[r2SCAN] BaSr(O2)2 [P-1]: volume = 15.7 Å³ per atom
[r2SCAN] L12 Ni3Sn [Pm-3m]: volume = 12.5 Å³ per atom [measured: volume = 13.03 Å³/atom (diffraction)]
[r²SCAN+rVV10] (C2H6)(S12) [R-3m, #166]: volume = 19.1 Å³ per atom
[r²SCAN+D4] U2B2O8(SeO3) [P-1, #2]: volume = 14.4 Å³ per atom
[r²SCAN+rVV10] Y4PoTe5 [Cm, #8]: volume = 34.9 Å³ per atom
[r²SCAN+U] CsCuMo3O10 [Pna21, #33]: volume = 19.2 Å³ per atom
[r2SCAN] TiSi2O6 [C2/c]: volume = 14.0 Å³ per atom
[HSEsol] MgVO2 [R-3m, #166]: volume = 9.3 Å³ per atom
[r2SCAN] Mn4ScN5 [R-3m, #166]: volume = 9.6 Å³ per atom
[r²SCAN+rVV10] CaLaMgFeO6 [Pc]: volume = 11.1 Å³ per atom
[r2SCAN] MoGeSi [P4/nmm, #129]: volume = 15.0 Å³ per atom
[r2SCAN] Mn2Si [P4/nmm]: volume = 12.0 Å³ per atom